cubic Mo3 Rh1 [No. 223]
functional: PBEsol+DMFT
largest lasting moment of a d shell in the paramagnet: 0.151 μB
largest instantaneous moment of a d shell: 1.780 μB
mass enhancement of the quasiparticles: 1.171

orthorhombic As1 Ba2 Cu2 Sb1 [No. 51]
functional: DFT-PBEsol
density of states within about 0.4 eV of the Fermi level: 0.216 states/eV per atom

trigonal Hf2 N3 Y1 [No. 164]
functional: DFT-PBEsol
computed band gap: 0.0 eV

SbRh3 [Pm-3m]
functional: OFR2
remark: doubtful: it includes the strain energy of another functional's geometry
energy of formation: -0.2 eV/atom

tetragonal Al1 Cu2 In1 V2 [No. 99], 1/1 superlattice
functional: OFR2
density of states within about 0.4 eV of the Fermi level: 0.571 states/eV per atom

cubic I6 Rb2 Zr1 [No. 225]
functional: DFT (LDA)
remark: doubtful
hole mass (harmonic mean over directions): 0.667 m_e

InSb2Se, sheet, two layers, turned 180°, Sb over Se
functional: r2SCAN+D3(BJ)
lattice constant a: 4.055 Å
mean distance to the nearest neighbour: 2.777 Å
height between the outermost atoms: 13.96 Å
spacing of the two layers' centres: 8.707 Å

Mo2C [P-3m1]
functional: DFT-HSE06
density of states within about 0.4 eV of the Fermi level: 0.406 states/eV per atom
shear modulus (Hill average): 173.0 GPa
Young's modulus (Hill average): 436.5 GPa
elastic constant C11: 549.9 GPa
elastic constant C12: 148.0 GPa
elastic constant C13: 204.0 GPa
measured: Mo2C (Pbcn): shear modulus = 139 GPa (ultrasonic pulse-echo); Mo2C (phase not stated): Young's modulus = 533.48 GPa (293 K)

tetragonal Hf2 Ru1 Ta2 W1 [No. 123], 1/1 superlattice
functional: AM05
density of states within about 0.4 eV of the Fermi level: 0.933 states/eV per atom

orthorhombic Cd5 Mg5 Y2 [No. 51], 2/2 superlattice
functional: DFT-r2SCAN
mean distance from Cd to its 12 nearest neighbours: 3.190 Å

tetragonal Ga1 In1 P2 [No. 113], 2/2 superlattice
functional: DFT-HSE06
computed band gap: 2.0 eV
measured: Ga0.5In0.5P (alloy, F-43m): band gap = 1.9 eV (298 K, direct, random alloy (disordered Ga/In))

tetragonal Hf4 Ru1 W1 [No. 123]
functional: DFT-r2SCAN
volume: 19 Å³/atom

In2 S1 Se1, 2D sheet, bilayer, parallel stacking, S above a hollow site
functional: r2SCAN+D3(BJ)
remark: doubtful
ionization energy: 6.0 eV

Ca3MgN [Pm-3m]
functional: DFT (LDA)
remark: doubtful: it includes the strain energy of another functional's geometry
energy of formation: -0.7 eV/atom

TaNbPd6 [P21/m], 2 + 2 superlattice
functional: DFT-r2SCAN
density of states within about 0.4 eV of the Fermi level: 0.527 states/eV per atom

Ba2Sr2Hg3Ga [Pm], 2 + 2 superlattice
functional: PET-OMat-S (machine-learned potential)
volume: 36 Å³/atom